Simulation summary

HLE17 predicts that rhombohedral Pb3MgSeTe3 [R3m] has a calculated smallest valence-to-conduction band gap at the same k-point of 1.705 eV. PBEsol predicts that rhombohedral AlCuCaBa [R3m] has an elastic stiffness c13 of 14.05 GPa, an elastic stiffness c33 of 20.20 GPa, an elastic stiffness c44 of 5.80 GPa, a ħω_p (directional average) of 2.911 eV, a free-carrier plasma energy in the ab plane of 3.039 eV and a ħω_p,c of 2.634 eV. PBEsol gives cubic CdCu4Sc [F-43m] (with the lattice vectors of ScCu4In) a DOS within ~0.2 eV of EF of 0.513 states/eV per atom. PBEsol predicts that Mo2Mn3Si [R-3m] (on the lattice of Nb2Mn3Si) (remark: without LO-TO splitting) has a highest optical phonon frequency at Γ of 494 cm^-1. optPBE-vdW predicts that orthorhombic GaAgSc [Amm2] has a calculated band-gap energy of 0.0 eV. LDA gives tetragonal NiPtNb2 [P4/mmm] a DOS within ~0.2 eV of EF of 0.725 states/eV per atom. PBEsol gives monoclinic Cd6TeSe5 [Cm] an E_form of -0.5 eV atom⁻¹. r2SCAN gives trigonal Zn2Hg4S3Se3 [P3m1] ((0001)-plane biaxial strain: -1.5%) an εzz (z normal to the (0001) plane) of 1.185 %. PBEsol predicts that hexagonal Al2Ag3Cu3 [P-62m] has a bulk resistivity at room temperature of 8 μΩ·cm. HSE06 predicts that orthorhombic GaZn2AgBa [Imm2] (pressure: 2 GPa) has a lowest optical phonon frequency at Γ (imaginary shown as negative) of 38.98 cm^-1. BLYP gives Rh10SnPb [C2/m] a calculated band-gap energy of 0.0 eV. rVV10 gives trigonal Sn2PtS3Se3 [P3m1] a bulk elastic modulus of 42 GPa. r2SCAN predicts that rhombohedral AlScBi2O6 [R3] ((0001)-plane biaxial strain: +0.75%) (remark: without LO-TO splitting) has a highest optical phonon frequency at Γ of 704 cm^-1. MACE-MPA-0 (machine-learned potential) gives monoclinic BaAs2P [C2/m] a bulk elastic modulus of 35 GPa. PBEsol predicts that rhombohedral Cu3Pd [R-3m] has a cell parameter a of 5.166 Å, a cell parameter along the c axis of 6.333 Å, a theoretical density of 10.11 g cm⁻³, a mean nearest-neighbour distance of 2.583 Å and a mean Pd–neighbor distance (12 nearest neighbors) of 2.584 Å. SevenNet-l3i5 (machine-learned potential) gives cubic Cu4NiTa [F-43m] a lowest optical phonon frequency at Γ (imaginary shown as negative) of 69.44 cm^-1. In experiments on unstrained Hf2Ge (I4/mcm), the band gap is 0 eV (metallic, no gap). HSE06 predicts that Hf2Ge [I4/mcm] (+3% uniaxial strain along [100]) has a calculated band-gap energy of 0.0 eV. B3PW91 predicts that RbTlGeCl5Br [Imm2] has an average volume per atom of 30 Å³ per atom. PET-OMAD-S (machine-learned potential) predicts that CsNaCdS2 [I-4m2] has a bulk elastic modulus of 23 GPa. r2SCAN predicts that tetragonal Cu2BeSiSe4 [I-42m] has a calculated band-gap energy of 1.0 eV. BLYP predicts that tetragonal CoSr2O2Cl2 [I4/mmm] (remark: without LO-TO splitting) has a highest optical phonon frequency at Γ of 451 cm^-1. PBEsol gives hexagonal CdMg2BN3 [P63/mmc] a bulk elastic modulus of 104 GPa. PBEsol predicts that trigonal Ga6P3AsSb2 [P3m1] has an elastic stiffness c44 of 35.21 GPa, a Poisson's ratio νH in the Hill approximation of 0.249, a Vickers hardness predicted by an empirical model of 6.100 GPa, a vL (polycrystal) of 4.948 km/s, a vt (polycrystal) of 2.859 km/s and a Debye temperature from elastic constants of 331.2 K. v2-sregTM gives tetragonal Mo8Ta [I4/mmm] a DOS within ~0.2 eV of EF of 0.517 states/eV per atom.